Simulation summary

* TaIrSi2 (space group Pmn21), +3% biaxial strain in the (001) plane, other dimensions held: PBE mean distance to the nearest neighbour 2.555 Å, shortest distance from Si to its first shell of neighbours 2.510 Å, longest distance from Si to its first shell of neighbours 2.814 Å
* Rh5PtB6 (space group R32): PBEsol volume 10 Å³ per atom
* Fe2PtPdNi8 (space group P2/m), (001) biaxial strain, ε = +3%: EAM (force field) energy relative to the unstrained cell 18.34 meV/atom, mean in-plane stress, positive in tension 8.039 GPa
* AuCrS2 (space group R-3m): PET-OMat-S (machine-learned potential) volume 19 Å³ per atom [experimental value: AuCrS2 (R3m): volume = 18.78 Å³/atom (diffraction)]
* VIrSi (space group Pnma): PBE net moment 0.0 μB per atom
* BaPbSn2O6 (space group Amm2), (001) biaxial strain, ε = +0.8%: rev-vdW-DF2 volume 14 Å³ per atom
* Ge2TeSe (space group R3m): CHGNet 0.3.0 (machine-learned potential) volume 26 Å³ per atom
* 4H-Au (space group P63/mmc): PBEsol volume 17 Å³ per atom [experimental value: Au (Fm-3m): volume = 16.88 Å³/atom (293 K, diffraction)]
* B4As3Sb (space group Cm), (001) biaxial strain, ε = -2%: AM05 computed band gap 0.8 eV
* MgSn2O3, sheet: LDA ionization potential 5.1 eV
* Na2VF6 (space group P-31m): PBE density of states within about 0.2 eV of the Fermi level 0.684 states/eV per atom, spin polarisation near the Fermi level 100 %, largest spin moment on one atom 0.966 μB, energy relative to the P-3m1 structure -51.90 meV/atom
* Mn3Fe3Sn2 (space group P-6m2), (0001) biaxial strain, ε = -3%: r²SCAN net moment 2.0 μB per atom
* SbBN2 (space group Cmm2): optB88-vdW volume 14 Å³ per atom
* CrF2 (space group P21/c), -1.2% biaxial strain in the (100) plane: CHGNet 0.3.0+D3(BJ) (machine-learned potential) energy relative to the unstrained cell 0.675 meV/atom, mean in-plane stress, positive in tension -0.563 GPa
* Al8P5As3 (space group Pm): SevenNet-l3i5 (machine-learned potential) volume 22 Å³ per atom
* Mg2Sb3AsO12 (space group Cmm2): MACE-MPA-0 (machine-learned potential) volume 11 Å³ per atom